Computed values

RuTa5 [P4/mmm] was studied in HSE03, where its calculated band gap equals 0.00 eV.
Within hybrid DFT (HSE06), CO2 [C2] (-3% biaxial strain in the (001) plane) is found to have a calculated band gap of 10.11 eV.
ordered Si0.5Sn0.5 [Pmma] (at p = 8 GPa) was studied in DFT (r2SCAN), where its calculated band gap equals 0.00 eV.
Sr2Zn3Al5 [P-4m2] was studied in optB88-vdW, where its calculated band gap equals 0.00 eV.
Within HISS, ordered Hf0.5Zr0.25Ti0.25O2 [Imm2] is found to have a calculated band gap of 5.03 eV.
Within HSE12, Hf2N3W2 [Imm2] is found to have a calculated band gap of 0.00 eV.
rhombohedral LAO [R-3c] (ε_[1-100] = +2.4%, uniaxial) was studied in LDA (VWN), where its calculated band gap equals 3.41 eV. Experimentally, unstrained LaAlO3 (R-3c) has a band gap of 5.6 eV (single crystal, optical measurement).
CoNi8 [I4/mmm] was studied in HISS, where its calculated band gap equals 0.00 eV.
Within DFT (PBEsol), scandium monogermanide (ScGe) [Cmcm] is found to have a calculated band gap of 0.00 eV.
Within MS2, silicon carbide (SiC) [Cmmm] (at p = 9 GPa) is found to have a calculated band gap of 0.00 eV. Experimentally, SiC (hexagonal, P63mc) at ambient pressure has a band gap of 3.0 eV (293 K).
Within DFT (PBEsol), wurtzite zinc telluride (+0.75% (10-10) biaxial strain) is found to have a calculated band gap of 1.17 eV. In the lab, ZnTe (P63mc) shows a band gap of 2.3 eV (nanostructure, micro-photoluminescence of single nanowires at room temperature).
Hf2NZn [R-3m] ((0001) in-plane biaxial strain of +2.4%, no out-of-plane cell relaxation) was studied in hybrid DFT (HSE06), where its calculated band gap equals 0.00 eV.
Al2Cu3O6Sc [C2/m] was studied in HLE16, where its calculated band gap equals 2.74 eV.
Within DFT (r2SCAN), VNi5 [F-43m] is found to have a calculated band gap of 0.00 eV.
InNV2 [P63/mmc] (fixed Ti2InN cell) was studied in PBEsol+DMFT, where its calculated band gap equals 0.00 eV.
Within HISS+SOC, TiNiSi [P4/nmm] (on the lattice of ZrNiSi) is found to have a calculated band gap of 0.00 eV.